Q: What does PBEsol give for Hf1 O8 Ti2 W1(1 0 0) surface in Cmmm (9.9 Å slab)?
A: The calculated band gap is 0.0 eV.

Task: estimate the HSE06 result for Fe3 Mn1(0001) surface in P6<sub>3</sub>/mmc (3.9 Å slab).
Answer: calculated band gap 0.0 eV

Q: What does r2SCAN give for the (110) surface of In2PAs in P4/mmm (5.6 Å film)?
A: The calculated band gap is 0.0 eV.

Q: What does HSE06 give for TiIr5 in Cmmm?
A: The calculated band gap is 0.0 eV.

Task: estimate the HSE06+D3(BJ) result for a free-standing 2D crystal of Hf2 Se3 Te3 V1 in Cm (1-layer).
Answer: calculated band gap 0.0 eV

Task: estimate the PBEsol result for Cl6 Cs1 Hg1 In1(11-20) surface in P312 (10.1 Å slab).
Answer: calculated band gap 2.9 eV

Task: estimate the r2SCAN+rVV10 result for As1 Ga2 N1 in R3m.
Answer: calculated band gap 0.0 eV

Task: estimate the TM result for the (110) surface of YPtPdIn in F-43m (7.1 Å film).
Answer: calculated band gap 0.0 eV

Q: What does PBEsol+D3(BJ) give for Cu1 Te2 Zn1(11-20) surface in P3m1 (8.3 Å slab)?
A: The calculated band gap is 0.0 eV.

Task: estimate the HSE06 result for Mo1 Ta1 V1 in Imma.
Answer: calculated band gap 0.0 eV

Task: estimate the r2SCAN result for As3 In5 Sn1 Te1 in P1.
Answer: calculated band gap 0.0 eV

Task: estimate the HSE06 result for hcp silver(10-11) surface (4.4 Å slab).
Answer: calculated band gap 0.0 eV
When bulk Ag (Fm-3m) is measured, the band gap is 0 eV (a metal, no gap).

Task: estimate the mBEEF result for Cu2 Sc2 Zn1 in P4/mbm.
Answer: calculated band gap 0.0 eV

Q: What does HSE06 give for As1 H1 Li2 Sr1(1 0 0) surface in Cmcm (6.3 Å slab)?
A: The calculated band gap is 2.0 eV.

Task: estimate the HISS result for Hg1 Ti1 in P4/mmm.
Answer: calculated band gap 0.0 eV

Q: What does HSE12 give for a (110)-oriented film of Cr1 Cs2 F6 (≈13 Å thick, F → H substitution at the outermost F sites)?
A: The calculated band gap is 1.3 eV.